r2SCAN meta-GGA predicts that SrCrReO6 [P312, #149] (remark: without scattering by spins) has a lattice thermal conductivity along the a axis at room temperature from the Boltzmann transport equation with r2SCAN of 5.02 W/m-K, a lattice thermal conductivity along the b axis at room temperature (BTE, r2SCAN) of 5.02 W/m-K, a phonon thermal conductivity along the c axis at room temperature from r2SCAN Boltzmann transport calculations of 3.17 W/m-K, an isotopically pure average lattice thermal conductivity at room temperature (r2SCAN, BTE) of 4.42 W/m-K and a κ_L along the highest-κ direction at room temperature (r2SCAN, BTE) of 5.02 W/m-K.
r2SCAN meta-GGA predicts that aluminum tetraoxycarbide [Cmc21, #36] has a lattice thermal conductivity along the a axis at room temperature from the Boltzmann transport equation with r2SCAN of 59.75 W/m-K, a lattice thermal conductivity along the b axis at room temperature (BTE, r2SCAN) of 37.10 W/m-K, a phonon thermal conductivity along the c axis at room temperature from r2SCAN Boltzmann transport calculations of 46.35 W/m-K, a mean free path above which phonons carry half of the heat at room temperature (Boltzmann transport, r²SCAN) of 201.1 nm, an isotopically pure average lattice thermal conductivity at room temperature (r2SCAN, BTE) of 47.82 W/m-K and a r2SCAN BTE 4ph share of heat-carrying phonon scattering at room temperature of 3.2 %.
r2SCAN meta-GGA gives ordered Mg0.25Zn0.75O [Cm, #8] a lattice thermal conductivity along the a axis at room temperature from the Boltzmann transport equation with r2SCAN of 26.78 W/m-K, a lattice thermal conductivity along the b axis at room temperature (BTE, r2SCAN) of 32.00 W/m-K, a phonon thermal conductivity along the c axis at room temperature from r2SCAN Boltzmann transport calculations of 26.49 W/m-K, a mean free path above which phonons carry half of the heat at room temperature (Boltzmann transport, r²SCAN) of 118.1 nm, an isotopically pure average lattice thermal conductivity at room temperature (r2SCAN, BTE) of 30.62 W/m-K and a r2SCAN BTE 4ph share of heat-carrying phonon scattering at room temperature of 8.0 %.
r2SCAN meta-GGA gives In6TeO12 [R-3, #148] a lattice thermal conductivity along the a axis at room temperature from the Boltzmann transport equation with r2SCAN of 4.63 W/m-K, a lattice thermal conductivity along the b axis at room temperature (BTE, r2SCAN) of 4.63 W/m-K, a phonon thermal conductivity along the c axis at room temperature from r2SCAN Boltzmann transport calculations of 6.02 W/m-K, a mean free path above which phonons carry half of the heat at room temperature (Boltzmann transport, r²SCAN) of 65.3 nm, an isotopically pure average lattice thermal conductivity at room temperature (r2SCAN, BTE) of 5.10 W/m-K and a r2SCAN BTE 4ph share of heat-carrying phonon scattering at room temperature of 14.0 %.
r2SCAN meta-GGA predicts that CuAl2AsSe2 [I-4m2] has a lattice thermal conductivity along the a axis at room temperature from the Boltzmann transport equation with r2SCAN of 9.98 W/m-K, a lattice thermal conductivity along the b axis at room temperature (BTE, r2SCAN) of 9.98 W/m-K, a phonon thermal conductivity along the c axis at room temperature from r2SCAN Boltzmann transport calculations of 4.75 W/m-K, a mean free path above which phonons carry half of the heat at room temperature (Boltzmann transport, r²SCAN) of 90.6 nm, an isotopically pure average lattice thermal conductivity at room temperature (r2SCAN, BTE) of 8.35 W/m-K and a r2SCAN BTE 4ph share of heat-carrying phonon scattering at room temperature of 16.4 %.
r2SCAN meta-GGA predicts that X2-scandium oxyorthosilicate [C2/c, #15] has a lattice thermal conductivity along the a axis at room temperature from the Boltzmann transport equation with r2SCAN of 4.02 W/m-K, a lattice thermal conductivity along the b axis at room temperature (BTE, r2SCAN) of 3.39 W/m-K, a phonon thermal conductivity along the c axis at room temperature from r2SCAN Boltzmann transport calculations of 3.41 W/m-K, a mean free path above which phonons carry half of the heat at room temperature (Boltzmann transport, r²SCAN) of 21.0 nm, an isotopically pure average lattice thermal conductivity at room temperature (r2SCAN, BTE) of 3.57 W/m-K and a r2SCAN BTE 4ph share of heat-carrying phonon scattering at room temperature of 9.0 %. In experiments on Sc2SiO5 (C2/c), the thermal conductivity is 2.41 W/(m K) (polycrystal, 295 K, hot disk) and the thermal conductivity is 7.5 W/(m K) (monoclinic C2/c, single crystal, 303 K, undoped).
r2SCAN+rVV10 predicts that Ca2Ga2SeS4 [P-3m1, #164] has a lattice thermal conductivity along the a axis at room temperature from the Boltzmann transport equation with r2SCAN of 10.64 W/m-K, a lattice thermal conductivity along the b axis at room temperature (BTE, r2SCAN) of 10.64 W/m-K, a phonon thermal conductivity along the c axis at room temperature from r2SCAN Boltzmann transport calculations of 1.65 W/m-K, a mean free path above which phonons carry half of the heat at room temperature (Boltzmann transport, r²SCAN) of 41.9 nm, an isotopically pure average lattice thermal conductivity at room temperature (r2SCAN, BTE) of 7.78 W/m-K and a r2SCAN BTE 4ph share of heat-carrying phonon scattering at room temperature of 6.8 %.
r2SCAN meta-GGA gives TlHoTe4 [P4/nbm] a lattice thermal conductivity along the a axis at room temperature from the Boltzmann transport equation with r2SCAN of 0.77 W/m-K, a lattice thermal conductivity along the b axis at room temperature (BTE, r2SCAN) of 0.77 W/m-K, a phonon thermal conductivity along the c axis at room temperature from r2SCAN Boltzmann transport calculations of 0.26 W/m-K, a mean free path above which phonons carry half of the heat at room temperature (Boltzmann transport, r²SCAN) of 6.7 nm, an isotopically pure average lattice thermal conductivity at room temperature (r2SCAN, BTE) of 0.60 W/m-K and a r2SCAN BTE 4ph share of heat-carrying phonon scattering at room temperature of 15.6 %.
r2SCAN meta-GGA predicts that Mn2AlCr3S8 [R-3m, #166] (remark: without scattering by spins) has a lattice thermal conductivity along the a axis at room temperature from the Boltzmann transport equation with r2SCAN of 16.96 W/m-K, a lattice thermal conductivity along the b axis at room temperature (BTE, r2SCAN) of 16.96 W/m-K, a phonon thermal conductivity along the c axis at room temperature from r2SCAN Boltzmann transport calculations of 15.43 W/m-K, an isotopically pure average lattice thermal conductivity at room temperature (r2SCAN, BTE) of 16.56 W/m-K and a κ_L along the highest-κ direction at room temperature (r2SCAN, BTE) of 16.96 W/m-K.
r2SCAN meta-GGA predicts that SrZnPF [P4/nmm, #129] has a lattice thermal conductivity along the a axis at room temperature from the Boltzmann transport equation with r2SCAN of 6.75 W/m-K, a lattice thermal conductivity along the b axis at room temperature (BTE, r2SCAN) of 6.75 W/m-K, a phonon thermal conductivity along the c axis at room temperature from r2SCAN Boltzmann transport calculations of 4.46 W/m-K, a mean free path above which phonons carry half of the heat at room temperature (Boltzmann transport, r²SCAN) of 31.6 nm, an isotopically pure average lattice thermal conductivity at room temperature (r2SCAN, BTE) of 6.06 W/m-K and a r2SCAN BTE 4ph share of heat-carrying phonon scattering at room temperature of 7.5 %.
r2SCAN meta-GGA predicts that Sc2TiO5 [Cmc21, #36] has a lattice thermal conductivity along the a axis at room temperature from the Boltzmann transport equation with r2SCAN of 9.47 W/m-K, a lattice thermal conductivity along the b axis at room temperature (BTE, r2SCAN) of 7.71 W/m-K, a phonon thermal conductivity along the c axis at room temperature from r2SCAN Boltzmann transport calculations of 9.35 W/m-K, a mean free path above which phonons carry half of the heat at room temperature (Boltzmann transport, r²SCAN) of 49.9 nm, an isotopically pure average lattice thermal conductivity at room temperature (r2SCAN, BTE) of 8.86 W/m-K and a r2SCAN BTE 4ph share of heat-carrying phonon scattering at room temperature of 8.4 %.
r2SCAN meta-GGA predicts that Zn3Ga2O6 [R3m, #160] has a lattice thermal conductivity along the a axis at room temperature from the Boltzmann transport equation with r2SCAN of 11.01 W/m-K, a lattice thermal conductivity along the b axis at room temperature (BTE, r2SCAN) of 11.01 W/m-K, a phonon thermal conductivity along the c axis at room temperature from r2SCAN Boltzmann transport calculations of 9.31 W/m-K, a mean free path above which phonons carry half of the heat at room temperature (Boltzmann transport, r²SCAN) of 27.1 nm, an isotopically pure average lattice thermal conductivity at room temperature (r2SCAN, BTE) of 10.70 W/m-K and a r2SCAN BTE 4ph share of heat-carrying phonon scattering at room temperature of 8.0 %.